Computed values

| Crystal | Symmetry | System | Method | Remark | Result | experimental value |
|---|---|---|---|---|---|---|
| BaAu2Sn | R-3m | - | GGA-PBEsol | doubtful | Drude ħω_p (c-axis component) 1.840 eV | - |
| PtCoO2 | R-3m | - | LDA | doubtful | Drude ħω_p (c-axis component) 0.181 eV; ρ$_{0λ}$ along c 9904 10⁻¹⁶ Ω m² | - |
| hexagonal ScTaB$_{4}$ | P6/mmm | cell parameters taken from ScVB$_{4}$ | GGA-PBEsol | doubtful | Drude ħω_p (c-axis component) 3.687 eV | - |
| tetragonal nickel disilicide | I4/mcm | cell parameters taken from NiAl$_{2}$ | GGA-PBEsol | doubtful | Drude ħω_p (c-axis component) 4.953 eV; ρ$_{0λ}$ along c 12.59 10⁻¹⁶ Ω m² | unstrained NiSi2 (Fm-3m): plasma energy = 4.6 eV (Drude fit to optical constants) |
| tetragonal TaAgCo$_{2}$ | P4/mmm | - | r²SCAN | - | Drude ħω_p (c-axis component) 2.270 eV; bulk resistivity × MFP, directional mean 39.53 10⁻¹⁶ Ω m²; ρλ figure of merit for basal-plane transport 36.40 10⁻¹⁶ Ω m²; ρ$_{0λ}$ along c 47.76 10⁻¹⁶ Ω m² | - |
| rhombohedral Sr$_{2}$IrGe | R3m | cell parameters taken from Sr$_{2}$NiGe | GGA-PBEsol | doubtful | Drude ħω_p (c-axis component) 2.293 eV; ρ$_{0λ}$ along c 37.71 10⁻¹⁶ Ω m² | - |
| tetragonal BaPt$_{2}$As$_{2}$ | I4/mmm | - | r²SCAN | doubtful | Drude ħω_p (c-axis component) 3.753 eV | - |
| PdCoO$_{2}$ delafossite | - | - | r²SCAN | doubtful: two programs disagree under PBEsol | Drude ħω_p (c-axis component) 0.269 eV; ρ$_{0λ}$ along c 4496 10⁻¹⁶ Ω m² | plasma energy = 0.285 eV (single crystal, along c, 295 K, polarized reflectance) |
| tetragonal TaNbIn | I4mm | - | r²SCAN | doubtful | Drude ħω_p (c-axis component) 2.443 eV | - |
| trigonal Ga$_{2}$AlN$_{2}$P | P3m1 | - | GGA-PBEsol | doubtful | Drude ħω_p (c-axis component) 1.777 eV | - |
| trigonal BaLaCu$_{2}$Sb$_{2}$ | P$\bar{3}$m1 | - | r²SCAN | doubtful: two programs disagree under PBEsol | Drude ħω_p (c-axis component) 0.224 eV | - |
| Ir3Ga | P4/mmm | - | r²SCAN | doubtful | Drude ħω_p (c-axis component) 5.221 eV | - |